When Co1 Ge2 Ir1 (Pmn2$_{1}$) (uniaxial strain ∥ [010]: +2%, transverse dimensions constant) is calculated with MS-PBEl, the N(E) within ~0.2 eV of E$_{F}$ is 0.683 states/eV per atom.
When Ag2 Ge1 Hg1 S2 Se1 Te1 (P1) is calculated with r2SCAN meta-GGA, the mean atomic volume is 25.8 Å³/atom.
We ran RPA@r2SCAN on Hf1 Ni2 Si2 (I4/mmm) and found that its formation energy per atom is -0.66 eV atom⁻¹.
When Ag1 Ca2 Pd2 (C2/m) is calculated with DFT-LDA, the calculated band gap is 0.00 eV.
When Al2 Pt1 Ti6 (P$\bar{6}$2m) is calculated with PET-OMAD-S (machine-learned potential), the formation energy per atom is -0.41 eV atom⁻¹.
When Al2 As1 P1 (P$\bar{4}$m2) (-3% equibiaxial strain in (110), other strain components zero) is calculated with GLLB-SC, the calculated smallest valence-to-conduction band gap at the same k-point is 2.214 eV.
We ran HSE03+SOC on Ca3 Sr1 Zn2 (P4/mmm) and found that its calculated band gap is 0.00 eV.
We ran r2SCAN+D3(BJ) on Ca1 O3 Zr1 (R$\bar{3}$c) and found that its mean atomic volume is 13.0 Å³/atom. In experiments on Ca1 O3 Zr1 (Pm-3m), the volume is 12.99 Å³/atom (diffraction).
We ran HSE06 hybrid DFT on Cd1 Mg1 Se2 (R3m) (-2.4% [0001] uniaxial strain) and found that its average lateral strain is 0.689 %.
When Cu2PS4 (I-42m) is calculated with WC, the N(E) within ~0.2 eV of E$_{F}$ is 0.843 states/eV per atom.
When O3 Sn2 (C2/m) (biaxially strained by +1% in the (001) plane) is calculated with r2SCAN+D3(BJ), the frequency of the lowest Γ-point optical mode (negative values denote imaginary frequencies) is 61.81 1/cm.
We ran r2SCAN meta-GGA on B3 In2 P5 (Imm2) and found that its mean atomic volume is 16.1 Å³/atom.